DFT results

Co2TiSnO6 (space group R3) / DFT (r2SCAN) / maximum atom-resolved spin moment: 2.681 μ_B / mixing enthalpy with respect to R$\bar{3}$ CoTiO$_3$ and R$\bar{3}$ CoSnO$_3$: 25.80 meV per atom
RbTiSe2 (space group C2/c), (001) surface, 8.3 Å film / r2SCAN+rVV10 / maximum atom-resolved spin moment: 0.837 μ_B
copper(II) hexafluorosilicate (space group P$\bar{1}$, triclinic) / DFT-PBEsol / maximum atom-resolved spin moment: 0.753 μ_B
potassium niobate (space group Amm2, orthorhombic), O-site C (C$_{O}$) (6-fold site), 1 of 18 replaced / hybrid DFT (HSE06) (remark: doubtful: differences from other cells or methods may come from unequal k-meshes, smearings or other settings) / maximum atom-resolved spin moment: 1.122 μ_B
(10$\bar{1}$0) NiRhF$_6$ surface (space group R$\bar{3}$, rhombohedral), 5.7-Å-thick slab / DFT (r2SCAN) / maximum atom-resolved spin moment: 1.774 μ_B
(11$\bar{2}$0) CsPrS$_2$ surface (space group R$\bar{3}$m, rhombohedral), 4.2-Å-thick slab / DFT-PBEsol / maximum atom-resolved spin moment: 1.954 μ_B
LaMnSbO$_6$ (space group P312, trigonal) / HISS / maximum atom-resolved spin moment: 2.797 μ_B
double perovskite In$_2$MnNiO$_6$ / r2SCAN+rVV10 / maximum atom-resolved spin moment: 2.766 μ_B [lab value: ordered moment 3 μB (for Mn, 1.5 K, neutron powder diffraction)]
Li$_{35}$CoO$_{36}$ (space group R$\bar{3}$m, rhombohedral) / DFT-PBEsol / maximum atom-resolved spin moment: 1.713 μ_B
alpha-TeVO4 (space group P21/c), (001) surface, 6.0 Å film / DFT (r2SCAN) / maximum atom-resolved spin moment: 0.764 μ_B
CoBiAsO5 (space group P-1) / DFT (r2SCAN) / maximum atom-resolved spin moment: 2.631 μ_B
KAgReBrCl$_5$ (space group P1, triclinic) / r2SCANh / maximum atom-resolved spin moment: 2.572 μ_B
BaSr$_2$Mn$_2$Si$_4$O$_{14}$ (space group C2, monoclinic) / DFT (r2SCAN) / maximum atom-resolved spin moment: 3.739 μ_B
melilite-type Be$_2$Pr$_2$GeO$_7$ / hybrid DFT (HSE06) (remark: not the ground state) / maximum atom-resolved spin moment: 1.900 μ_B
BaCoTe2O8 (space group C2/m), (100) surface, 12.7 Å film / HLE16 / maximum atom-resolved spin moment: 2.677 μ_B
nickel selenite (space group Pnma, orthorhombic) / DFT (r2SCAN) (remark: not the ground state) / maximum atom-resolved spin moment: 1.704 μ_B [lab value: ordered moment 2.11 μB (perovskite, for Ni, 2.3 K, neutron powder diffraction)]
HfWO5 (space group Pm), neutral W vacancy (site 2 of 2), 28-atom cell / DFT (r2SCAN) (remark: doubtful) / maximum atom-resolved spin moment: 0.804 μ_B
MnBiS$_2$Br (space group C2/m, monoclinic) / HISS (remark: not the ground state) / maximum atom-resolved spin moment: 4.660 μ_B
V2Pd2AgAu (space group C2) / WC (remark: doubtful: the run may have ended in a false, metastable or unconverged electronic or spin state) / maximum atom-resolved spin moment: 0.001 μ_B
BaFe$_2$P$_2$O$_8$ (space group R$\bar{3}$, rhombohedral), P-site Ge (Ge$_{P}$), 1 of 8 replaced / DFT (r2SCAN) (remark: doubtful: the run may have ended in a false, metastable or unconverged electronic or spin state) / maximum atom-resolved spin moment: 3.639 μ_B
Fr2CuF6 (space group Fm-3m), Ag substituting for Cu, 1 in 4 / DFT (r2SCAN) / maximum atom-resolved spin moment: 0.668 μ_B
CsScMnBr$_6$ (space group P312, trigonal) / optB88-vdW / maximum atom-resolved spin moment: 4.486 μ_B
NpI3 (space group P63/m) / LDA+U (remark: not the ground state) / maximum atom-resolved spin moment: 3.871 μ_B
vanadium monoselenide (space group Cmcm, orthorhombic) / DFT (LDA) / maximum atom-resolved spin moment: 2.104 μ_B